Calculated properties

At the r2SCAN+rVV10 level, orthorhombic Ge1 Hf2 Nb1 O8 in No. 65 (remark: doubtful: a missing or small moment may come from starting with too little spin, or none) shows a theoretical band gap Eg of 0.00 eV.

At the r2SCAN+D3(BJ) level, trippkeite (copper(II) metaarsenite) (+1.5% biaxial strain in the (110) plane) shows a magnetic moment of 0.14 μB/atom. Experimentally, unstrained CuAs2O4 (tetragonal trippkeite (schafarzikite type), P42/mbc) has a saturation moment per atom of 0.15 μB (1.85 K, SQUID magnetization).

According to r2SCAN+D4, triclinic C₆H₈B₂O₄ in No. 2 (+2.4% biaxial strain in the (010) plane, other dimensions held) has a theoretical band gap Eg of 3.72 eV.

At the DFT (PBEsol) level, CaRuPb2O6 in R-3 (R-3 order with 50% unlike pairs) shows a magnetic moment of 0.19 μB/atom.

According to HSE06 hybrid DFT, orthorhombic Al1 Ga1 Hf2 In2 Ti2 in No. 25 has a density of electronic states g(E) within roughly 0.4 eV on either side of the Fermi level of 0.497 states/eV per atom.

At the rev-vdW-DF2 level, monoclinic Nb3 S7 Te1 W1 in No. 6 shows a density of electronic states g(E) within roughly 0.4 eV on either side of the Fermi level of 0.637 states/eV per atom.

At the DFT (PBEsol) level, orthorhombic Ir1 Y3 in No. 63 (at 6 GPa) shows a density of electronic states g(E) within roughly 0.2 eV on either side of the Fermi level of 1.090 states/eV per atom.

At the HSE06+D3(BJ) level, HfPtSe4 in C2/m (remark: doubtful: it includes the strain energy of another functional's geometry) shows an enthalpy of formation of -0.90 eV per atom.

At the r2SCAN+D3(BJ) level, trigonal S1 Se3 Te2 Zr3 in No. 156 (+1.2% biaxial strain in the (0001) plane) shows a strain along the (0001) plane normal of -0.654 %.

At the DFT (PBEsol) level, hexagonal Al2 Cu1 In1 O4 in No. 187 (-2.25% uniaxial strain along [11-20], other dimensions held) shows an average distance from each atom to its closest neighbor of 1.926 angstrom, a minimum first-shell coordination distance d_min of Al of 1.898 angstrom and a maximum distance from Al to its first-shell neighbors of 1.927 angstrom.

According to PET-OMat-S (machine-learned potential), trigonal Al2 Ga1 Sb3 in No. 156 has a volume per atom of 30.2 Å3/atom.

At the DFT-LDA level, monoclinic Cd1 S1 Se1 Sn1 in No. 6 shows a density of electronic states g(E) within roughly 0.2 eV on either side of the Fermi level of 0.098 states/eV per atom.

At the DFT-LDA level, hexagonal titanium carbide in No. 187 (on the lattice of MoC) shows a density of electronic states g(E) within roughly 0.2 eV on either side of the Fermi level of 0.221 states/eV per atom.

According to AM05, hexagonal Fe1 P2 Ta6 in No. 189 has a volume per atom of 15.3 Å3/atom.

At the TM level, tetragonal Au1 Ni1 Si2 Zr1 in No. 119 (on the lattice of ZrNiCuSi2) shows a density of electronic states g(E) within roughly 0.2 eV on either side of the Fermi level of 0.328 states/eV per atom.

At the HSE12s level, orthorhombic As1 S1 Sc3 Se1 in No. 44 shows a theoretical band gap Eg of 0.00 eV.